Task: estimate the DFT (r2SCAN) result for Cd$_{5}$ZnS$_{3}$Se$_{3}$ in #156.
Answer: atomic volume 26.0 A^3/atom

Task: estimate the r²SCAN+D3(BJ) result for InGaPAs in #156 (+1% biaxial strain in the (0001) plane).
Answer: atomic volume 24.3 A^3/atom

Task: estimate the MACE-MPA-0 (machine-learned potential) result for RhAl$_{5}$ in #38 (+1.5% uniaxial strain along [010]).
Answer: atomic volume 15.1 A^3/atom

Task: estimate the DFT (LDA) result for InAlGaN$_{3}$ in #8.
Answer: calculated energy band gap 1.43 eV

Q: What does SCAN give for HfTa$_{2}$Ge$_{6}$ in #21 (-1% biaxial strain in the (100) plane)?
A: The calculated energy band gap is 0.00 eV.

Q: What does EAM (force field) give for fluorite-type Al$_{2}$Cu in #225 (+1% biaxial strain in the (111) plane, other dimensions held)?
A: The energy difference ΔE with respect to the unstrained lattice is 4.212 meV per atom and the average in-plane stress (tensile positive) is 4.394 GPa.

Q: What does HSE03 give for hafnium titanate in #164?
A: The calculated E$_{g}$ (direct) is 4.787 eV.

Task: estimate the PBE+U result for titanium orthosilicate in #9 (on the lattice of GeSiO4).
Answer: calculated energy band gap 4.11 eV

Q: What does DFT (LDA) give for HgSb$_{3}$ in #221 (on the lattice of HgBi3)?
A: The calculated energy band gap is 0.00 eV.

Q: What does DFT (r2SCAN) give for BaSrTi2O6 in P4/mmm (+2.4% uniaxial strain along [100], other dimensions held) (remark: doubtful)?
A: The harmonic mean of the directional hole effective masses is 1.209 m_0.

Task: estimate the DFT (r2SCAN) result for a two-dimensional crystal of SnSeTe (+3.6% biaxial strain in its plane) (remark: doubtful).
Answer: CBM depth below vacuum 5.32 eV

Q: What does DFT (PBE) give for Cr2TeO6 in P42/mnm (remark: not the ground state)?
A: The max. atomic spin moment m$_{s}$ is 2.761 μB.
In experiments on it, the ordered moment is 2.45 μB (powder, for Cr, 4.2 K, neutron diffraction).

Task: estimate the DFT (PBE) result for D022 tantalum trialuminide (remark: without LO-TO splitting).
Answer: highest-frequency Γ mode without LO–TO splitting 345 cm-1

Task: estimate the DFT (LDA) result for a sheet of HfTiSe4 (+4% uniaxial strain along a shortest lattice vector).
Answer: energy difference ΔE with respect to the unstrained lattice 12.25 meV per atom and uniaxial membrane stress (negative in compression) 2.545 N/m

Task: estimate the PET-OMAD-S (machine-learned potential) result for scandium aluminate in #161 (at 2.5 GPa).
Answer: atomic volume 9.6 A^3/atom
When ScAlO3 (Pnma) at ambient pressure is measured, the volume is 9.30 Å³/atom (283 K, diffraction).

Task: estimate the DFT (PBEsol) result for MgScSe$_{2}$I in #119 (+1.5% shear strain between [001] and [100]).
Answer: calculated energy band gap 1.70 eV

Q: What does DFT (PBEsol) give for ScInO$_{3}$ in #194?
A: The harmonic mean of the directional hole effective masses is 1.401 m_0.

Task: estimate the PET-OMat-S (machine-learned potential) result for TaNb4N5 in P-6m2 (+1.5% biaxial strain in the (0001) plane, other dimensions held).
Answer: energy difference ΔE with respect to the unstrained lattice 11.50 meV per atom and average in-plane stress (tensile positive) 10.69 GPa

Task: estimate the DFT (PBEsol) result for Na$_{5}$Cl$_{4}$Br in #166 (-1.2% biaxial strain in the (11-20) plane).
Answer: calculated energy band gap 4.17 eV

Q: What does DFT (PBEsol) give for RuCo$_{4}$Ni$_{2}$ in #8 (+0.8% biaxial strain in the (010) plane)?
A: The atomic volume is 11.0 A^3/atom.

Task: estimate the PET-OMAD-S (machine-learned potential) result for ScGaAlN$_{3}$ in #156.
Answer: atomic volume 9.6 A^3/atom

Q: What does DFT (PBE) give for Hf$_{3}$Co$_{3}$Ge$_{2}$Si in #189 (on the lattice of Ti3Co3Ge2Si)?
A: The N(E) within ~0.2 eV of E$_{F}$ is 0.636 states/eV per atom.

Task: estimate the DFT (PBE) result for Hf3ZrO8 in Amm2.
Answer: calculated E$_{g}$ (direct) 4.471 eV

Task: estimate the DFT (PBEsol) result for rutile-type cobalt(II) fluoride.
Answer: lattice parameter a 4.644 Å, cell parameter along the c axis 3.153 Å, density 4.734 g/cc and average nearest-neighbor distance ⟨d$_{NN}$⟩ 1.986 Å
As measured, it has a = 4.7, c = 3.19 Å (rutile) and a density of 4.46 g/cm³ (tetragonal).